First-principles data

| Crystal | Symmetry | Theory | Remark | Result | experiment |
|---|---|---|---|---|---|
| InSb$_2$Se$_4$Br | C2/m | r2SCAN+rVV10 | - | conduction-band effective mass 0.31 m_0 | - |
| SrY$_5$Te$_6$ | C2/m | r2SCAN+rVV10 | metallic, and in good metals electrons carry most of the heat | B/G 2.20; compressional wave velocity 4.08 km/s; transverse wave speed c$_T$ 2.17 km/s; mean sound velocity v$_m$ 2.43 km/s; Debye temp. 233 K; minimum lattice thermal conductivity κ$_{min}$ 0.49 W/(m·K) | - |
| Ca$_2$Pd$_3$Sn$_4$ | Cmce | DFT-r2SCAN | - | lightness in the CIE L*a*b* color space 82; color coordinate a* -2; b* 9; CIELAB chroma C* 10 | - |
| Hf$_2$PtCu | P2$_1$/m | DFT-r2SCAN | - | rigidity modulus 55.3 GPa; E 149 GPa; Poisson's ratio 0.35; mass density 14.3 g cm⁻³; modulus of hydrostatic compression 162 GPa; universal anisotropy factor A$_U$ 2.5 | - |
| KScHBP$_2$O$_9$ | P-1 | DFT-r2SCAN | - | conduction-band effective mass 30.00 m_0 | - |
| ScAg$_4$In | P6/mmm | DFT-r2SCAN | - | minimum Ag–Ag interatomic distance 2.72 angstrom; nearest-neighbour Sc–In distance 2.99 angstrom | - |
| LaFeSn3 | I4mm | DFT-r2SCAN | - | ε′(633 nm) 2.1; optical dielectric constant (imaginary part, 633 nm) 23 | - |
| CeZn$_2$Ga$_2$ | I4/mmm | DFT-r2SCAN | - | unscreened intraband plasma energy 4.54 eV; lowest unscreened intraband plasma energy over electric-field directions 3.96 eV; position of the lowest plasmon resonance 13.52 eV; total solar absorptance of an opaque surface 39 %; visible light transmission (VLT) through a 10 nm film 18 %; width of the hyperbolic frequency range 0.00 eV | - |
| LaCo$_2$ | P6/mmm | DFT-r2SCAN | - | absorptive part of the interband relative permittivity at 0.5 eV 38; absorptive part of the interband relative permittivity at 0.75 eV 31; absorptive part of the interband relative permittivity at 1 eV 21; absorptive part of the interband relative permittivity at 1.25 eV 31; absorptive part of the interband relative permittivity at 1.5 eV 28; absorptive part of the interband relative permittivity at 2 eV 36 | - |
| CaZrAs$_2$ | R-3m | DFT-r2SCAN | - | Bader volume averaged over Ca sites 13.7 Å^3; Bader volume averaged over Zr sites 14.5 Å^3; Bader volume averaged over As sites 32.1 Å^3 | - |
| Pt3Zn10 | Cm | DFT-r2SCAN | - | Pt 5d partial density of states at the Fermi level per eV per Pt atom 0.19; Zn 3d partial density of states at the Fermi level per eV per Zn atom 0.005 | - |
| Cu2FeSnS4 | I-42m | DFT-r2SCAN | - | B/G 2.59; compressional wave velocity 5.05 km/s; transverse wave speed c$_T$ 2.55 km/s; mean sound velocity v$_m$ 2.86 km/s; Debye temp. 315 K; minimum lattice thermal conductivity κ$_{min}$ 0.77 W/(m·K) | - |
| AgScSe2 | R3m | DFT-r2SCAN | - | mean atoms-in-molecules (AIM) charge on Ag 0.36 e; mean atoms-in-molecules (AIM) charge on Sc 1.80 e; mean atoms-in-molecules (AIM) charge on Se -1.08 e | - |
| ScPtGaGe | C2/m | DFT-r2SCAN | - | lightness in the CIE L*a*b* color space 78; color coordinate a* 0.00; b* 1; CIELAB chroma C* 1 | - |
| BeICl | C2/m | r2SCAN+rVV10 shifted to the HSE06 gap | - | photon energy hν at the 1 per micron onset of direct absorption 6.07 eV; theoretical absorption edge offset above E$_g$ 0.28 eV; photon energy hν at the 10 per micron onset of direct absorption 6.38 eV; direct absorption coefficient at 589 nm 0.00 per μm; maximum theoretical PV efficiency for a 0.5-micrometer-thick absorber (direct absorption only) 0.0 % | - |
| La$_2$PtAg | P4/mmm | DFT-r2SCAN | - | reflectance at 450 nm 46 %; reflectance at 550 nm 55 %; reflectance at 633 nm 46 %; reflectance at 650 nm 45 % | - |
| NbV$_4$Ru$_5$ | P4/mmm | DFT-r2SCAN | - | rigidity modulus 97.4 GPa; E 259 GPa; Poisson's ratio 0.33; mass density 9.58 g cm⁻³; modulus of hydrostatic compression 252 GPa; universal anisotropy factor A$_U$ 0.05 | - |
| AuRhSe$_4$ | C2/m | DFT-r2SCAN | - | absorptive part of the interband relative permittivity at 0.5 eV 14; absorptive part of the interband relative permittivity at 0.75 eV 20; absorptive part of the interband relative permittivity at 1 eV 29; absorptive part of the interband relative permittivity at 1.25 eV 34; absorptive part of the interband relative permittivity at 1.5 eV 34; absorptive part of the interband relative permittivity at 2 eV 27 | - |
| SbH$_3$SO$_4$F$_6$ | P-1 | r2SCAN+rVV10 | - | mean atoms-in-molecules (AIM) charge on Sb 3.41 e; mean atoms-in-molecules (AIM) charge on H 0.70 e; mean atoms-in-molecules (AIM) charge on S 4.05 e; mean atoms-in-molecules (AIM) charge on O -1.32 e; mean atoms-in-molecules (AIM) charge on F -0.71 e | - |
| PdCuGe | C2/m | DFT-r2SCAN | - | absorptive part of the interband relative permittivity at 3 eV 11; absorptive part of the interband relative permittivity at 5 eV 8.0 | - |
| B6As | R-3m | DFT-r2SCAN | - | compression modulus 191 GPa | bulk modulus = 150 GPa (powder, 300 K, synchrotron X-ray diffraction in a diamond anvil cell) |
| Sc$_4$MoSi$_3$ | I4/mcm | DFT-r2SCAN | - | ε′(633 nm) 5.7; optical dielectric constant (imaginary part, 633 nm) 17 | - |
| Tl$_2$TmNpSe$_4$ | P2/m | r2SCAN+rVV10 | - | conduction-band effective mass 0.66 m_0 | - |
| monoclinic double perovskite La$_2$MgHfO$_6$ | - | DFT-r2SCAN | - | m$_e$* along b 2.5 m_0; electron effective mass at 16° from the normal to the ab plane 5.1 m_0; electron effective mass in a direction tilted 16 degrees from the a axis 10 m_0 | - |